Simulation summary

WSr2TeO8 [I-4, no. 82] by HSE06@PBE → calculated lowest direct bandgap 4.900 eV
B-type Sc2O3 [C2/m, no. 12] by DFT-PBE → calculated lowest direct bandgap 3.840 eV [observed: Sc2O3 (Ia-3): band gap 6.3 eV]
Al2PSb [R3m], +1% biaxial strain in the (0001) plane by HSE06@PBE → calculated lowest direct bandgap 0.990 eV
inverse spinel Mg2TiO4 [Imma] by DFT-PBEsol → calculated lowest direct bandgap 2.652 eV
LaAlO3 [Imma], at 2 GPa by DFT-r2SCAN → calculated lowest direct bandgap 4.393 eV [observed: LaAlO3 (rhombohedral perovskite, R-3c) at ambient pressure: band gap 5.5 eV (single crystal, 300 K, VUV optical absorption)]
ZrO2 [P42/nmc] by PBE0@PBE → calculated lowest direct bandgap 6.905 eV [observed: ZrO2 (tetragonal, P42/nmc): smallest direct gap 5.87 eV (film, nanostructure, 5 nm layers in Al2O3 nanolaminate, Al2O3 absorption subtracted, optical transmission and reflection)]
GaInSe2 [I222, no. 23] by DFT-HSE06 → calculated lowest direct bandgap 0.471 eV
GaS [R3m, no. 160], with the lattice vectors of GaSe by PBE+D3 → calculated lowest direct bandgap 0.807 eV [observed: unstrained GaS (hexagonal layered, P63/mmc): smallest direct gap 3.1 eV]
GaAl7As8 [Pm, no. 6] by DFT (LDA) → calculated lowest direct bandgap 1.303 eV
Ga2TeSe [P63mc, no. 186], under biaxial strain of +1.5% in the (0001) plane by r2SCAN+rVV10 → calculated lowest direct bandgap 0.670 eV [observed: GaTe0.5Se0.5 (alloy, monoclinic, C2/m): band gap 1.8 eV (nanostructure, photoluminescence)]
MoSeTe [R3m, no. 160], under biaxial strain of -2.4% in the (0001) plane by HSE06@PBE → calculated lowest direct bandgap 1.783 eV
ZrHf2Sr3O9 [P4/mmm, no. 123], under biaxial strain of +3% in the (001) plane by HSE06@PBE → calculated lowest direct bandgap 5.489 eV
Cd2Sb2O7 [Fd-3m, no. 227] by TPSS → calculated lowest direct bandgap 0.776 eV
ScLuSi2O7 [C2, no. 5] by HSE03 → calculated lowest direct bandgap 6.440 eV
PbTi2SrO6 [P4/mmm, no. 123], pressure: 2 GPa by DFT (LDA) → calculated lowest direct bandgap 2.094 eV
Ge2N2O [Cmc21, no. 36], -3.6% equibiaxial strain in (100), other strain components zero by HSE06@PBE → calculated lowest direct bandgap 4.435 eV
Li2Si2O5 [Ccc2, no. 37], under biaxial strain of +3% in the (001) plane by GLLB-SC → calculated lowest direct bandgap 9.199 eV
Ta2LiNaO4 [P-3m1, no. 164] by HSE06@PBE → calculated lowest direct bandgap 2.487 eV
HfGe2SiO8 [Pm, no. 6] by r2SCANh → calculated lowest direct bandgap 3.435 eV
In2O3 [Pbcn, no. 60], strained +2.25% in shear between [010] and [100] by HSE06@PBE → calculated lowest direct bandgap 2.154 eV [observed: unstrained In2O3 (cubic, Ia-3): band gap 2.8 eV]
TlKCl2 [P-3m1, no. 164] by DFT-PBE → calculated lowest direct bandgap 3.703 eV
ScGe2SbSe5 [P3m1, no. 156] by PBE0 → calculated lowest direct bandgap 1.638 eV
InSc2N3 [P-3m1], on the lattice of YSc2N3 by PW91 → calculated lowest direct bandgap 2.056 eV
Ga2PCl [R3m] by rev-vdW-DF2 → calculated lowest direct bandgap 1.677 eV
GaScY6N8 [C2/m, no. 12], +1% [001] uniaxial strain, lateral dimensions fixed by DFT-PBEsol → calculated lowest direct bandgap 0.602 eV
WBiLiO6 [Imma, no. 74], with the lattice vectors of LiSbWO6 by DFT-r2SCAN → calculated lowest direct bandgap 2.317 eV
HfGa2CaO6 [R-3, no. 148], pressure: 3 GPa by HSE06@PBE → calculated lowest direct bandgap 5.639 eV
PbSiC2 [R3m], on the lattice of SnSiC2 by DFT-PBEsol → calculated lowest direct bandgap 1.072 eV
Al2GaInN4 [Cm, no. 8], +2.4% [010] uniaxial strain, lateral dimensions fixed by SCAN → calculated lowest direct bandgap 2.223 eV
LiSbTe2 [P-3m1], -2% uniaxial strain along [0001] by DFT-PBEsol → calculated lowest direct bandgap 0.649 eV
Ba2SrSi6N2O12 [P3], at 12 GPa by GLLB-SC → calculated lowest direct bandgap 8.842 eV
CdI2-type NiO2 by GW (G₀W₀@PBE) → calculated lowest direct bandgap 1.762 eV